Calculations on the Ce_Sn defect in SnGeSiN4 [P21/m] (1 of 4 replaced) with r2SCAN meta-GGA yield a substitution energy of -2.62 eV.
With MACE-MPA-0 (machine-learned potential), we obtain for the neutral V_C defect (next to 6 Ta) in HfTa2C3 [P-3m1] (24-site supercell, all Δμ = 0 relative to the elemental phases) a defect formation energy of 0.82 eV.
With DFT-LDA, we obtain for the (110) face of CaV2O6 (calcium metavanadate) [C2/m] (film thickness 13.7 Å) (remark: doubtful: it includes the strain energy of another functional's geometry) a surface energy per unit area of 0.68 J m⁻².
Calculations on a NiCu(110) slab [C2/m] (film thickness 4.7 Å) with WC yield a vacuum work function of 4.26 eV.
With DFT (PBE), we obtain for a wurtzite lithium chloride(11-20) slab (film thickness 9.8 Å) an average nearest-neighbor distance of 2.335 Å, a vertical distance between the film's topmost and bottommost nuclei of 7.968 Å and a shortest interatomic distance of 2.290 Å.
Calculations on WP (tungsten phosphide) [P-6m2] with MACE-MPA-0 (machine-learned potential) yield a volume per atom of 14.4 Å³ per atom. Measurements on WP (Pnma) find a volume of 14.39 Å³/atom (diffraction).
Calculations on the (110) face of NbC (niobium carbide) [F-43m] (film thickness 5.1 Å) with rev-vdW-DF2 yield a vacuum work function of 4.18 eV. Experiment gives NbC (Fm-3m) a work function of 4.1 eV.
Calculations on Si7P [R-3m] (far pair) with r2SCAN meta-GGA yield a pair binding energy (negative = bound) of 0.028 eV.
With r2SCAN meta-GGA, we obtain for a neutral Cd-on-Se antisite (next to 1 Cd and 3 Zn) in Cd3ZnSe2Te2 [P3m1] (32-atom cell) a calculated largest spacing between adjacent energy levels near the Fermi level of 0.303 eV and a calculated E_gap (HOMO-LUMO) of 0.021 eV.
With DFT (PBE), we obtain for MnCoF4 [Cmm2] an a of 6.848 Å, a b-axis length of 6.851 Å and a c-axis length of 3.285 Å.
Calculations on a sheet of 1T-PtSe2 [P-3m1] (3 layers) with SevenNet-0 (machine-learned potential) (remark: doubtful: it includes the strain energy of another functional's geometry) yield a cleavage energy Ecl of -0.20 J m⁻².
With HSE06@PBE, we obtain for a free-standing 2D crystal of Si3H [P-3m1] (1L nanosheet) a conduction band minimum below the vacuum level of 3.45 eV.
Calculations on the neutral V_Zn defect (site 3 of 5) in MgZn5O6 [P3m1] (36-site supercell, all Δμ = 0 relative to the elemental phases) with r2SCAN meta-GGA (remark: doubtful: it includes the strain energy of another functional's geometry) yield a defect formation energy of 6.11 eV.
Calculations on Rb3Na [Fm-3m] with PET-OMat-S (machine-learned potential) yield a volume per atom of 74.6 Å³ per atom.
Calculations on ordered Mg0.5Zn0.5O [P4/mmm] with HSE06@PBE yield a calculated energy band gap of 3.49 eV. Measurements on Mg0.5Zn0.5O (alloy, P63mc) find a band gap of 4.5 eV (film).
Calculations on a neutral Mo-on-Se antisite (site 2 of 4) in TaMo3S4Se4 [P3m1] (36-atom cell) with rev-vdW-DF2 yield a mean outward relaxation of the nearest neighbours around the defect of -0.229 Å and a maximum host-atom displacement Δr_max of 0.244 Å.
With DFT (PBEsol), we obtain for a β-PtAl(110) slab (film thickness 13.0 Å) an electronic density of states near the Fermi level (within about 0.2 eV) of 0.354 states/eV per atom.
Calculations on V substituting for W (site 3 of 4) in WMo [Pmm2] (1 in 16) with rev-vdW-DF2 (remark: doubtful: it includes the strain energy of another functional's geometry) yield a substitution energy of -0.47 eV.
With PET-OMat-S (machine-learned potential), we obtain for the neutral H_i defect in ScN (scandium nitride) [I4/mmm] (in-plane strain: +1.6% biaxial, plane: (001), cell size: 32 atoms, μ_N at the N-rich limit) a defect formation energy of 0.82 eV.
Calculations on a free-standing 2D crystal of In2SbBi [P4mm] (number of layers: 2) with r2SCAN meta-GGA yield a calculated energy band gap of 0.00 eV.
Calculations on an ordered GaP0.5As0.5(100) slab [C2/m] (film thickness 13.1 Å) with HSE06@PBE yield an ionization potential (IP) of 4.81 eV.
With MACE-MPA-0 (machine-learned potential), we obtain for ordered GaAs0.75P0.25 [P-43m] a polycrystalline shear modulus in the Voigt-Reuss-Hill approximation of 38.43 GPa, a VRH-averaged elastic modulus E of 97.70 GPa, an E_mix (ref. GaAs and GaP, both F-43m) of 2.561 meV atom⁻¹, a Poisson's ratio (Voigt–Reuss–Hill average) of 0.271, an empirically predicted hardness HV of 5.804 GPa and a speed of sound (longitudinal, polycrystalline) of 5.024 km/s.
Calculations on a Nb2WMo2(0001) slab [R-3m] (film thickness 13.8 Å) with optB86b-vdW yield a vacuum work function of 4.09 eV.
With r2SCAN+SOC, we obtain for the neutral V_Te defect in ordered Cd0.5Zn0.5Te [P-4m2] (32-site supercell, all Δμ = 0 relative to the elemental phases) (remark: doubtful: it includes the strain energy of another functional's geometry) a defect formation energy of 2.49 eV.
Calculations on the (100) face of YNbO4 (yttrium niobate) [P21] (film thickness 15.3 Å) with DFT (PBE) yield an ionization potential (IP) of 6.94 eV.
With MACE-MPA-0 (machine-learned potential), we obtain for the Sb_Sn defect in ordered Sn0.5Ge0.5 [R-3m] (1 of 14 replaced) a substitution energy of 0.08 eV.
With r2SCAN meta-GGA, we obtain for ordered AgMg1.5Zn0.5 [P63/mmc] (remark: doubtful: the cell and its end members may not have kept one structure) an E_mix (ref. AgZn2 and AgMg2, both P63/mmc) of -64.68 meV atom⁻¹.
Calculations on a free-standing 2D crystal of ordered GaSe0.25S0.75 [Cm] (number of layers: 3) with PBE+D3(BJ) (remark: doubtful) yield an ionization potential (IP) of 5.86 eV.
Calculations on the (11-20) surface of ZnSiN2 [R3m] (9.2 Å film) with PBE0@PBE yield an ionization potential (IP) of 6.80 eV.
Calculations on VReSi4 [C2/m] with PET-OMat-S (machine-learned potential) yield a formation enthalpy of -0.44 eV/atom.
With r2SCAN+rVV10, we obtain for a free-standing 2D crystal of 1T-titanium diselenide [P-3m1] (1L nanosheet) a vacuum work function of 5.44 eV.
With DFT (PBEsol), we obtain for a free-standing 2D crystal of MoSTe (remark: doubtful) an ionization potential (IP) of 5.91 eV.